Q: What does MACE-MPA-0 (machine-learned potential) give for HfSiO4 (hafnium silicate) (P2_1/c, No. 14)?
A: The volume per atom is 10.1 Å^3/atom.
In experiments on HfSiO4 (I41/amd), the volume is 10.73 Å³/atom (diffraction).

Q: What does PBEsol give for AgCu5Sn2 (Pm, No. 6) (biaxial ε∥ = +1%, (100) plane)?
A: The volume per atom is 14.7 Å^3/atom.

Q: What does SevenNet-l3i5 (machine-learned potential) give for BaO8TiV2 (I-4m2, No. 119) (pressure: 6 GPa)?
A: The volume per atom is 13.4 Å^3/atom.

Task: estimate the PET-MAD-S 1.6+D3(BJ) (machine-learned potential) result for Bi4Nb3Ta (Pmm2, No. 25) (pressure: 1.5 GPa).
Answer: volume per atom 22.3 Å^3/atom

Q: What does r2SCAN give for zinc silicate-II (biaxial ε∥ = +0.75%, (001) plane)?
A: The volume per atom is 11.4 Å^3/atom.
When unstrained Zn2SiO4 (R-3) is measured, the volume is 12.52 Å³/atom (diffraction).

Q: What does PET-OMat-S (machine-learned potential) give for Cu4RbS3 (P4/mmm, No. 123)?
A: The volume per atom is 18.3 Å^3/atom.

Task: estimate the WC result for B2 nitinol.
Answer: volume per atom 13.0 Å^3/atom
Measurements on TiNi (P21/m) find a volume of 13.68 Å³/atom (diffraction).

Q: What does PBE+D3(BJ) give for SnSiO4 (F222)?
A: The volume per atom is 17.1 Å^3/atom.